1. MnPdGe (P-62m), (10-10) surface, 16.0 Å film: LDA work function 4.8 eV
2. CoCu3 (Cmcm), (001) surface, 3.5 Å film: PBEsol work function 4.8 eV
3. Co<sub>2</sub>Al<sub>5</sub> (C2/m, monoclinic), (0 0 1) facet, t<sub>film</sub> = 5.9 Å: LDA work function 4.4 eV
4. Sn<sub>2</sub>Ge<sub>2</sub>Se<sub>5</sub>O<sub>3</sub>, sheet: PBE (remark: doubtful) work function 5.5 eV
5. Fe<sub>3</sub>Ni<sub>2</sub> (C2/m, monoclinic), (1 0 0) facet, t<sub>film</sub> = 17.4 Å: PBE work function 4.6 eV
6. HfNbCN (P-6m2, hexagonal), (11-20) facet, t<sub>film</sub> = 3.7 Å: PBE work function 2.8 eV
7. Fe<sub>8</sub>S<sub>4</sub>Te<sub>3</sub>Se, sheet: WC (remark: doubtful) work function 4.9 eV
8. NiPt, (100) film, ~9 Å thick ({111} of the parent cubic lattice), outermost Pt replaced by Cu: BLYP work function 4.3 eV
9. CoCuAs<sub>4</sub> (P-1, triclinic), (1 1 0) facet, t<sub>film</sub> = 5.8 Å: PBE work function 4.7 eV
10. Li<sub>5</sub>Mg (P-62m, hexagonal), (10-10) facet, t<sub>film</sub> = 13.7 Å: PBE work function 3.0 eV
11. VSnS<sub>4</sub> (P2/m, monoclinic), sheet, number of layers: 1: PBE+D3(BJ) work function 5.9 eV
12. barium monosilicide (BaSi) (Cmcm, orthorhombic), (0 0 1) facet, t<sub>film</sub> = 4.1 Å: PBE work function 2.2 eV
13. W<sub>2</sub>MoReSe<sub>8</sub>, sheet: r2SCAN work function 3.8 eV
14. tungsten (W), (1 1 1) facet, t<sub>film</sub> = 4.6 Å: PBEsol (remark: doubtful) work function 4.1 eV [expt.: work function 4.6 eV ((111) face, clean substrate before CO adsorption)]
15. Li<sub>2</sub>AgSn (F-43m, cubic), (1 1 0) facet, t<sub>film</sub> = 4.7 Å: PBE work function 3.8 eV
16. CaAg (Cmcm, orthorhombic), (0 0 1) facet, t<sub>film</sub> = 4.6 Å: r2SCAN work function 3.1 eV
17. TiIrSi<sub>2</sub>, (010) film, ≈9-Å-thick layer with the outermost Si substituted by Ge, indices in the ordered crystal's lattice basis: PBEsol work function 4.6 eV
18. CaNiPI (R3m, rhombohedral), sheet, layer count 3: PBE (remark: doubtful) work function 5.3 eV
19. manganese diselenide (MnSe<sub>2</sub>) (Pa-3, cubic), (0 0 1) facet, t<sub>film</sub> = 11.6 Å: r2SCAN (remark: not the ground state; doubtful) work function 4.8 eV
20. Ti<sub>2</sub>Ga, (10-10) film, about 8 Å thick, with thallium in place of the outermost gallium: r2SCAN work function 4.2 eV
21. TaNbP<sub>2</sub> (Imm2, orthorhombic), (0 1 0) facet, t<sub>film</sub> = 8.4 Å: LDA work function 4.7 eV
22. RuNiAl4 (R-3m), (11-20) surface, 6.1 Å film: PBEsol work function 4.4 eV
23. B2 CoAl (Pm-3m), (110) surface, 18.1 Å film: LDA work function 5.1 eV
24. manganese phosphide (MnP), (001) film, roughly 9 angstroms thick: LDA (remark: doubtful: a missing or small moment may come from starting with too little spin, or none) work function 5.2 eV
25. γ-molybdenum monocarbide, (11-20) facet, t<sub>film</sub> = 8.8 Å: PBE work function 4.2 eV [expt.: MoC (phase not stated): work function 3.8 eV]
26. Au (Im-3m), (110) surface, 7.0 Å film: PBE work function 5.2 eV [expt.: Au (fcc, Fm-3m): work function 5.37 eV ((110) face)]
27. O3-type sodium chromium disulfide (R-3m, rhombohedral), (11-20) facet, t<sub>film</sub> = 5.3 Å: PBEsol work function 3.8 eV
28. Zr<sub>2</sub>Al (I4/mcm, tetragonal), (1 0 1) facet, t<sub>film</sub> = 16.9 Å: LDA work function 3.9 eV
29. epsilon-AuSn<sub>2</sub>, (1 0 0) facet, t<sub>film</sub> = 3.5 Å: PBE work function 4.4 eV
30. fluorite-type Al<sub>2</sub>Cu, (1 1 0) facet, t<sub>film</sub> = 8.2 Å: r2SCAN work function 4.6 eV
31. MgW, (100) film, about 12 Å thick, with indium in place of the outermost magnesium: PBE work function 4.0 eV
32. TaNb2CN2 (Immm), (001) surface, 18.9 Å film: PBE work function 3.4 eV